Computed values

Task: estimate the HSE06+D3(BJ) result for C7H9NO2S (#1) (under biaxial strain of +1.5% in the (100) plane, other dimensions fixed).
Answer: calculated smallest direct gap 5.189 eV

Task: estimate the HSE06 result for AuAlO2 (Pna21).
Answer: calculated smallest direct gap 3.165 eV and hole mass (harmonic mean over directions) 1.625 m_e

Task: estimate the DSH result for C10H12N2O4 (#2).
Answer: calculated smallest direct gap 7.154 eV

Q: What does HSE12s give for ScGa3C3 (#194)?
A: The calculated smallest direct gap is 2.590 eV and the hole mass (harmonic mean over directions) is 0.368 m_e.

Task: estimate the HSE06 result for Ta2Co2AlSb (#122).
Answer: calculated smallest direct gap 1.361 eV

Task: estimate the vdW-DF-C09 result for LiCaCl3 (#36).
Answer: calculated smallest direct gap 5.497 eV

Q: What does r²SCAN give for C12F8N4S2 (#12)?
A: The calculated smallest direct gap is 0.649 eV.

Task: estimate the PBEsol result for Cs2BaCd2S4 (C2/m).
Answer: calculated smallest direct gap 1.801 eV

Q: What does optB88-vdW give for Li4Bi2Al2Se3S5 (#1)?
A: The calculated smallest direct gap is 1.842 eV.

Task: estimate the HSE06 result for KBiSeTe (#160).
Answer: calculated smallest direct gap 1.970 eV

Task: estimate the r²SCAN result for BaGaBO4 (#62).
Answer: calculated smallest direct gap 4.398 eV

Q: What does HSE06 give for Rb2TlPO4 (#44)?
A: The calculated smallest direct gap is 5.154 eV and the median energy of the optical transitions is 11.58 eV.

Task: estimate the QSGW result for bcc SF6 (#229).
Answer: calculated smallest direct gap 14.36 eV

Task: estimate the rSCAN result for Ba3ZnO4 (#38).
Answer: calculated smallest direct gap 2.117 eV

Task: estimate the HSE06+D3(BJ) result for C4H5N3Se (#2).
Answer: calculated smallest direct gap 4.694 eV

Q: What does r2SCANh give for HfSn2S5Se (#8) (at a pressure of 1.5 GPa)?
A: The calculated smallest direct gap is 1.885 eV.

Q: What does HSE06+D3 give for CClSb (I4mm) (at 1.5 GPa)?
A: The calculated smallest direct gap is 2.790 eV, the hole mass (harmonic mean over directions) is 0.901 m_e, the elastic constant C11 is 9.92 GPa, the elastic constant C12 is 13.74 GPa, the elastic constant C13 is 2.84 GPa and the elastic constant C33 is 30.07 GPa.

Q: What does PBE0 give for TlPbIBr2 (#36)?
A: The calculated smallest direct gap is 3.951 eV.

Experimentally, BaIn2O4 (monoclinic, P21/c) has a band gap of 2.8 eV (powder, diffuse reflectance).
Task: estimate the DD-r2SCANH result for BaIn2O4 (R-3m).
Answer: calculated smallest direct gap 3.419 eV

Q: What does HSE06 give for delafossite YCuO2 (R-3m) (-2.4% biaxial strain in the (10-10) plane)?
A: The calculated smallest direct gap is 3.989 eV, the energy relative to the unstrained cell is 16.02 meV/atom and the mean in-plane stress, positive in tension is -6.906 GPa.

Q: What does PBEsol0 give for NaAg3HfTe4 (P-43m) (+2.4% uniaxial strain along [001], other dimensions held)?
A: The calculated smallest direct gap is 3.537 eV.

Experimentally, CuScO2 (3-layer polytype, R-3m) has an optical gap of 3.88 eV (powder, UV-vis absorption spectra).
Task: estimate the HSE06 result for CuScO2 (Fdd2).
Answer: calculated smallest direct gap 3.809 eV

Task: estimate the PBEsol result for SrCaSn2O6 (P4/mmm).
Answer: calculated smallest direct gap 1.564 eV

Task: estimate the HSE06 result for TlNbO4 (#13).
Answer: calculated smallest direct gap 3.790 eV